* 3R-LaCuO₂, biaxially strained by +1.5% in the (112̄0) plane: DFT-HSE06 unit-cell parameter c 17.29 Å, ρ_calc 5.290 g/cm^3, mean nearest-neighbour distance 1.979 Å, d_min(Cu–first shell) 1.824 Å, first-shell Cu bond distance (max.) 1.824 Å, ε⊥ (normal to the (112̄0) plane) -1.230 %; vs experimental value: unstrained LaCuO2 (R-3m): a = 3.83, c = 17.1 Å (diffraction)
* NiS₂ (R3̄m): rVV10 (remark: doubtful) unit-cell parameter c 16.23 Å